HISS gives SrCd5 (F-43m) a lowest zone-centre optic mode frequency (negative when imaginary) of 46.10 cm⁻¹.
rVV10 predicts that C10H8 (P21/c) has an average volume per atom of 9.2 Å³ per atom. Experiment gives it a volume of 9.50 Å³/atom (80 K, diffraction).
HSE06 gives ordered CoGa0.75Al0.25 (#166) (at 6 GPa) an average volume per atom of 11.0 Å³ per atom.
r2SCAN gives ScAgLi2 (#225) an average volume per atom of 17.3 Å³ per atom.
r2SCAN predicts that BeHg3Se2Te2 (#25) has a formation energy per atom of -0.26 eV/atom.
PBEsol predicts that t-Se (+4.5% shear strain between [11-20] and [0001]) has a hole conductivity effective mass (directional harmonic mean) of 0.445 m₀. In the lab, unstrained Se (trigonal, P3121) shows a hole mass of 1.4 m_e (density-of-states).
r2SCAN predicts that TiMoMgC (P63mc) (on the lattice of TiMoInC) has an average nearest-neighbor distance of 2.312 Å and an average distance from the Mg site to its 12 nearest neighbors of 3.051 Å.
HSE06 predicts that α-Ta2C (remark: doubtful) has an average vF of 6.109 10⁵ m/s.
HSE06 gives CoGe (P63/mmc) (started as P63/mmc) a calculated band gap of 0.00 eV. In experiments on CoGe (P213), the band gap is 0 eV (metallic, no gap).
r2SCAN predicts that H8As2ClF (#216) (remark: doubtful) has a hole conductivity effective mass (directional harmonic mean) of 1.262 m₀.
PBEsol+DMFT predicts that TiOF2 (C2/c) (on the lattice of VOF2) has a calculated band gap of 3.36 eV. As measured, unstrained TiOF2 (cubic, Pm-3m) has a band gap of 2.97 eV (powder, UV-Vis diffuse reflectance).
PBEsol predicts that Cd3Zn3TeS3Se2 (#8) has a calculated Eg (direct) of 0.715 eV.